Simulation summary

1. Si₃H, free-standing 2D crystal: r²SCAN calculated smallest valence-to-conduction band gap at the same k-point 2.086 eV
2. BiTeCl in #186, free-standing 2D crystal, 1L: HSEsol calculated smallest valence-to-conduction band gap at the same k-point 2.448 eV; vs expt.: BiTeCl (P63mc): band gap = 0.77 eV (an absorption edge that doping may raise slightly, at 5 K, by infrared transmission, on thin flakes)
3. α-MgH₂(100), 20.1 Å thick film: LDA calculated smallest valence-to-conduction band gap at the same k-point 3.314 eV
4. AlSb in F-43m, (110) surface, 13.1 Å film: r²SCAN calculated smallest valence-to-conduction band gap at the same k-point 1.550 eV; vs expt.: bulk AlSb (F-43m): smallest direct gap = 2.15 eV